- fcc cobalt: r²SCAN Debye temperature from elastic constants 513.0 K [lab value: Debye temperature = 410 K (cubic)]
- HfPtS4 (space group P2/m): r2SCAN+D3(BJ) me* 0.45 mₑ
- HfZrO4 (space group R-3m): SCAN V/N 10.7 A^3/atom
- cadmium fluoride (space group P42/mnm): GW (G0W0 from PBE) computed band gap 5.50 eV [lab value: CdF2 (Fm-3m): band gap = 7.8 eV (an indirect gap, at an unstated temperature)]
- orthorhombic ZnGeN2 (space group Pna21), -2.4% biaxial strain in the (001) plane: GGA-PBE V/N 11.3 A^3/atom [lab value: unstrained ZnGeN2 (Pna21): volume = 11.40 Å³/atom (diffraction)]
- CrFeNi2 (space group Pmmm), under biaxial strain of +1.6% in the (001) plane: AM05 net magnetization 0.00 μB/atom
- BaO6SrZr2 (space group Imm2), external pressure of 20 GPa: HSE03 computed smallest valence-to-conduction band gap at the same k-point 5.122 eV
- AlAs6Ga5 (space group P3m1), +0.8% axial strain in the [1-100] direction: GGA-PBE average transverse strain -0.180 %